Ca5(PO4)3Cl (P63/m): calculated and measured properties

Density. Measurements give 3.178 g/cm³ (chlorapatite, 298 K, X-ray density, X-ray diffraction), 3.181 g/cm³ (chlorapatite, hexagonal, measured specific gravity) and 3.199 g/cm³ (chlorapatite, hexagonal, calculated from X-ray cell). Calculations give 3.17 g/cm³ with r2SCAN.

Volume. In the lab it is 12.80 Å³/atom (diffraction). Calculations give 12.97 Å³/atom with r2SCAN.